DFT results

CaWO4 in I41/a | HSE | volume per atom 13 Å³/atom; vs measured: volume = 13.02 Å³/atom (298 K, diffraction)